Computed values

PBEsol predicts that trigonal NbTi2SiC4 (space group P3m1, No. 156) has an energy of formation of -0.1 eV per atom.

TPSS predicts that tetragonal Ta2Co3Al (space group P4/mmm, No. 123) (remark: doubtful: it includes the strain energy of another functional's geometry) has an energy of formation of -0.3 eV per atom.

HSE06 gives SnSi5C2 (space group Pmm2) (remark: doubtful: it includes the strain energy of another functional's geometry) an energy of formation of 0.6 eV per atom.

LDA gives tetragonal PbCdSe2 (space group I-42d, No. 122) an energy of formation of -0.4 eV per atom.

RPA@r²SCAN gives orthorhombic K2TlBr3 (space group Immm, No. 71) (remark: doubtful: it includes the strain energy of another functional's geometry) an energy of formation of -1.7 eV per atom.

r²SCAN+D3(BJ) predicts that AlVSe4 (space group P2/m) has an energy of formation of -0.7 eV per atom.

HSE06 predicts that RbGeBi (space group P63mc) (remark: doubtful: it includes the strain energy of another functional's geometry) has an energy of formation of -0.2 eV per atom.

MS0 gives orthorhombic carbon diselenide (CSe2) (space group Pbcn, No. 60) (remark: doubtful: it includes the strain energy of another functional's geometry) an energy of formation of 0.8 eV per atom.

PBEsol gives tetragonal Nb7Ge (space group I4/mmm, No. 139) an energy of formation of -0.1 eV per atom.

LDA predicts that monoclinic NaLiCoS2 (space group Cm, No. 8) (remark: doubtful: it includes the strain energy of another functional's geometry) has an energy of formation of -0.8 eV per atom.

PBEsol gives hexagonal VPt3 (space group P63/mmc, No. 194) an energy of formation of -0.5 eV per atom. Experimentally, VPt3 (I4/mmm) has a formation enthalpy of -110 kJ/mol, or -0.284 eV/atom (direct synthesis calorimetry at 1473 K).

r2SCAN gives rhombohedral TiAlO3 (space group R-3, No. 148) an energy of formation of -3.2 eV per atom.

PBEsol gives hexagonal MgAl2P2 (space group P63/mmc, No. 194) an energy of formation of -0.5 eV per atom.

r2SCAN predicts that W3ReO12 (space group Cm) has an energy of formation of -2.1 eV per atom.

r2SCAN gives YGeTeO6 (space group P312) an energy of formation of -2.1 eV per atom.

rev-vdW-DF2 predicts that HfZr2SSe5 (space group P3m1) has an energy of formation of -1.4 eV per atom.

MS2 predicts that cubic Ca2Au6In (space group Fm-3m, No. 225) (remark: doubtful: it includes the strain energy of another functional's geometry) has an energy of formation of -0.4 eV per atom.

PBEsol predicts that tetragonal strontium squarate (SrC4O4) (space group I41/amd, No. 141) has an energy of formation of -1.2 eV per atom.

HSE06 predicts that hexagonal Zr6RuTeSe (space group P-6, No. 174) has an energy of formation of -0.8 eV per atom.

AM05 gives tetragonal MgLi2SiTe4 (space group I-42m, No. 121) an energy of formation of -0.6 eV per atom.

LDA predicts that trigonal In8N3As4Bi (space group P3m1, No. 156) (remark: doubtful: it includes the strain energy of another functional's geometry) has an energy of formation of 0.0 eV per atom.

OFR2 predicts that monoclinic PdTlSe (space group C2/m, No. 12) (remark: doubtful: it includes the strain energy of another functional's geometry) has an energy of formation of -0.4 eV per atom.

PET-OMAD-S (machine-learned potential) gives tetragonal La5Ag4Sn (space group P4/mmm, No. 123) (remark: doubtful: it relaxed to a cell whose proportions differ from the given one's by over 8%) an energy of formation of -0.4 eV per atom.

r2SCAN predicts that Ba2ScBiPb2O9 (space group Cmmm) has an energy of formation of -2.0 eV per atom.

PBEsol gives rhombohedral MgZn3C4N8 (space group R-3m, No. 166) an energy of formation of -0.2 eV per atom.

r²SCAN+rVV10 gives tetragonal Os4Rh5 (space group I4/mmm, No. 139) an energy of formation of 0.0 eV per atom.

N12 gives rhombohedral TlHF2 (space group R-3m, No. 166) an energy of formation of -1.8 eV per atom.

MS2 predicts that trigonal GaAl5P5As (space group P3m1, No. 156) (remark: doubtful: it includes the strain energy of another functional's geometry) has an energy of formation of -0.7 eV per atom.

LDA gives tetragonal CaCdGa3 (space group I-4m2, No. 119) an energy of formation of -0.4 eV per atom.

LDA gives orthorhombic YAg4In (space group Cmmm, No. 65) (remark: doubtful: it includes the strain energy of another functional's geometry) an energy of formation of -0.2 eV per atom.

WC gives triclinic MgY2Zn2Cd2 (space group P-1, No. 2) (P-1-ordered, unlike-pair fraction 43%) (remark: doubtful: it includes the strain energy of another functional's geometry) an energy of formation of -0.3 eV per atom.

r2SCAN predicts that rhombohedral Zn4P2ClI (space group R-3m, No. 166) has an energy of formation of -0.3 eV per atom.